## niningerite (MgS), -1% (001) biaxial strain
GW (G₀W₀@PBE) results
calculated band gap: 4.3 eV

## NaN3 [R-3m], -0.8% biaxial strain in the (0001) plane
LDA results
calculated band gap: 3.8 eV

## B1 Ga1 P1 Sb1 [P3m1, No. 156]
B3PW91 results
calculated band gap: 1.7 eV

## zinc-blende ZnSe, pressure: 1 GPa
HSE06@PBE results
calculated band gap: 2.5 eV
expt.: ZnSe (F-43m) at ambient pressure: band gap 2.6 eV (0 K)

## B2 CoAl [Pm3̄m, No. 221]
revTPSS results
calculated band gap: 0.0 eV
expt.: band gap 0 eV (metallic, no gap)

## NaCl-type BaSe, pressure: 8 GPa
GW (G₀W₀@PBEsol) results
calculated band gap: 2.6 eV
expt.: BaSe (Fm-3m) at ambient pressure: band gap 3.7 eV

## Hg1 S3 Zn2 [P3m1, No. 156]
PBEsol results
calculated band gap: 0.6 eV

## Cd3 V1 [I4/mmm, No. 139], constrained to the VAl₃ lattice
WC results
calculated band gap: 0.0 eV

## rock-salt ZrC [Fm3̄m, No. 225], pressure: 8 GPa
PBEsol results
calculated band gap: 0.0 eV

## ordered Ga₀.₅Al₀.₅N [R3m, No. 160], pressure: 1.5 GPa
GW (G₀W₀@PBEsol) results
calculated band gap: 4.2 eV

## Cu1 Pt1 Ti1 W1 [P4mm, No. 99]
r²SCAN+SOC results
calculated band gap: 0.0 eV

## vacancy-ordered double perovskite Rb₂SnCl₆, pressure: 0.5 GPa
LDA results
calculated band gap: 2.2 eV
expt.: Rb2SnCl6 (Fm-3m) at ambient pressure: optical gap 4.42 eV (powder, diffuse reflectance)